First-principles data

Compound	Symmetry	Theory	λ	observed
Lu2NH2	P-3m1	linear response in PBEsol	0.33	-
Zr4RhCu	I422	linear response in PBEsol	0.91	-
L12 La3In	Pm-3m	linear response in PBEsol	1.90	electron–phonon coupling constant = 1.13 (single crystal, by McMillan's formula, McMillan equation)
SrPd2P2	I4/mmm	linear response in PBEsol	0.44	electron–phonon coupling constant = 0.42 (single crystal, by McMillan's formula)
RhZnSb	F-43m	linear response in PBEsol	0.92	-
Ba2Al2GeSi	Imm2	linear response in PBEsol	0.99	-
Ti2InN	P63/mmc	linear response in PBEsol	0.40	-
Nb2Be	I4/mcm	linear response in PBEsol	0.59	-
C14 Laves phase ScTc2	P63/mmc	linear response in PBEsol	1.41	-
Sr2GaGe	Amm2	linear response in PBEsol	0.27	-
YAgAl2	R-3m	linear response in PBEsol	0.42	-
NaSn	P4/mmm	linear response in PBEsol	0.66	-